Calculated properties

Q: What does r2SCAN meta-GGA give for tetragonal Mn2VTi3C [P4/mmm]?
A: The cell volume per atom is 13.6 A^3/atom.

Task: estimate the derived from the RPA on the spins' coupling (on r²SCAN+U's orbitals) result for CuCrF8 [Cmcm].
Answer: E_FM − E_AFM for the lowest antiparallel configuration (RPA) 58 meV per magnetic atom

Task: estimate the r²SCAN+rVV10 result for tetragonal SnZnMgSiAs4 [I-4].
Answer: magnetization M 0.00 μ_B/atom

Q: What does r²SCAN+rVV10 give for SiO2 [R-3m] (no spin)?
A: The enthalpy of formation is -3.01 eV atom⁻¹.
In experiments on SiO2 (low quartz (α-quartz), P3121), the formation enthalpy is -910.9 kJ/mol (298 K).

Q: What does DFT (PBEsol) give for hexagonal GaFe2Ti2C3 (10-12) [P63/mmc] (no spin)?
A: The surface energy per unit area is 2.29 J/m².

Task: estimate the r²SCAN+U result for orthorhombic ZrNi2O5 [Cmcm].
Answer: magnetization M 0.25 μ_B/atom

Task: estimate the r2SCAN meta-GGA result for spinel V3O4 (311) (remark: may be polar).
Answer: surface energy per unit area 1.61 J/m²

Q: What does r2SCAN meta-GGA give for gamma-P3N5?
A: The cell volume per atom is 9.4 A^3/atom.
In the lab, it shows a volume of 9.25 Å³/atom (diffraction).